monoclinic Li1 O1 in C2/m, at 6 gigapascals by PBEsol → cell volume per atom 8.2 Å3/atom [lab value: Li1 O1 (P63/mmc) at ambient pressure: volume = 8.37 Å³/atom (diffraction)]
cubic In1 Mg1 Ni1 Pd1 in F4̄3m by LAK → E_form -0.34 eV atom⁻¹
orthorhombic Be1 Se1 Te1 Zn1 in Pmm2, uniaxial [001] strain of +1% by PBEsol+U+SOC → calculated lowest direct band-gap energy E_dir 1.315 eV
rhombohedral As1 Ga1 In1 P1 in R3m, (0001) plane strained biaxially by -4.5%, remaining dimensions unchanged by PBEsol → calculated lowest direct band-gap energy E_dir 0.249 eV
BaSrGe2O6 in Fm-3m by HSE06 → cell volume per atom 11.4 Å3/atom
In3Al4P3As4 in R3m by PBEsol → elastic modulus C13 38.52 GPa, elastic modulus C33 134.3 GPa, elastic modulus C44 30.87 GPa, VRH Poisson's ratio 0.282, Vickers hardness H_V from an empirical formula 5.345 GPa, v_L (polycrystal) 5.273 km s⁻¹
Ti4VMo3C4 in R3m by r2SCAN+SOC → E_form -0.49 eV atom⁻¹
cubic C1 Hf3 N3 Ti1 in Pm3̄m by r2SCAN → electronic density of states near the Fermi level (within about 0.2 eV) 0.357 states/eV per atom
tetragonal Au3 P2 in P4̄m2 by BEEF-vdW → E_form 0.32 eV atom⁻¹
orthorhombic Cd3 Mg1 Se1 Te3 in Amm2 by LDA → cell volume per atom 31.2 Å3/atom
trigonal F2 Li1 Mn3 S4 in P3̄m1, +2% strain along the [112̄0] axis, no transverse cell relaxation by HSE06 → calculated band gap 0.00 eV
tetragonal As1 Ge4 P3 in I4mm, at 6 gigapascals by vdW-DF3-opt1 → electronic density of states near the Fermi level (within about 0.2 eV) 0.216 states/eV per atom